{"formula": "MgScGaO₄", "sg": "#160", "xc": "PET-OMAD-S (machine-learned potential)", "volume per atom [Å³/atom]": 11.2}
{"formula": "GeAs₂S₂Te₂", "sg": "#44", "case": "at 3 GPa", "xc": "DFT (LDA)", "volume per atom [Å³/atom]": 22.3}
{"formula": "hexagonal InGaO₃", "xc": "DFT-PBEsol", "volume per atom [Å³/atom]": 11.5, "observed": "volume 11.42 Å³/atom (diffraction)"}
{"formula": "ordered In₀.₅Ga₀.₅N", "sg": "#115", "xc": "DFT (LDA)", "volume per atom [Å³/atom]": 13.2}
{"formula": "demicheleite-(Cl) (BiSCl)", "sg": "#62", "case": "+1.5% uniaxial strain along [001]", "xc": "PBE+D3(BJ)", "volume per atom [Å³/atom]": 25.4, "observed": "unstrained BiSCl (Pnma): volume 25.79 Å³/atom (diffraction)"}
{"formula": "cubic ZrN", "case": "-0.75% uniaxial strain along [001]", "xc": "revPBE", "volume per atom [Å³/atom]": 12.2, "observed": "unstrained ZrN (Fm-3m): volume 11.99 Å³/atom (diffraction)"}
{"formula": "GeZr₂SiO₈", "sg": "#65", "case": "Cmm2 order with 80% unlike pairs", "xc": "DFT-r2SCAN", "volume per atom [Å³/atom]": 10.7}
{"formula": "HfMoS₄", "sg": "#115", "xc": "DFT-PBE", "volume per atom [Å³/atom]": 19.0}
{"formula": "AgCrS₂", "sg": "#160", "case": "-1% uniaxial strain along [0001]", "xc": "DFT-PBE", "volume per atom [Å³/atom]": 18.4, "observed": "unstrained AgCrS2 (R3m): volume 17.93 Å³/atom (4 K, diffraction)"}
{"formula": "Lu₂FeGa₈", "sg": "#123", "xc": "BLYP", "volume per atom [Å³/atom]": 18.9}
{"formula": "zinc-blende CdS", "sg": "F-43m", "xc": "DFT-PBEsol", "volume per atom [Å³/atom]": 24.9, "observed": "volume 24.81 Å³/atom (diffraction)"}
{"formula": "KO₄I", "sg": "#216", "xc": "MACE-MPA-0 (machine-learned potential)", "volume per atom [Å³/atom]": 24.0, "observed": "KO4I (I41/a): volume 17.49 Å³/atom (diffraction)"}
{"formula": "GeSiO4", "sg": "C2", "case": "at 9 GPa", "xc": "DFT (LDA)", "volume per atom [Å³/atom]": 11.7}
{"formula": "pyrochlore Cd₂Ta₂O₇", "xc": "DFT-PBEsol", "volume per atom [Å³/atom]": 12.7, "observed": "volume 12.71 Å³/atom (diffraction)"}
{"formula": "α-quartz GeO₂", "sg": "#154", "case": "+1.5% uniaxial strain along [1-100]", "xc": "DFT-PBEsol", "volume per atom [Å³/atom]": 13.7, "observed": "unstrained GeO2 (P3221): volume 13.53 Å³/atom (diffraction)"}
{"formula": "Co₃NiSi₈", "sg": "#139", "case": "-0.75% uniaxial strain along [110]", "xc": "GFN1-xTB (tight binding)", "volume per atom [Å³/atom]": 13.9}